- gamma-manganese sulfide (space group P6₃mc, hexagonal): DFT (r2SCAN) enthalpy of formation -1.12 eV per atom [lab value: MnS (Fm-3m): formation enthalpy = -214 kJ/mol (298 K, thermochemical tables)]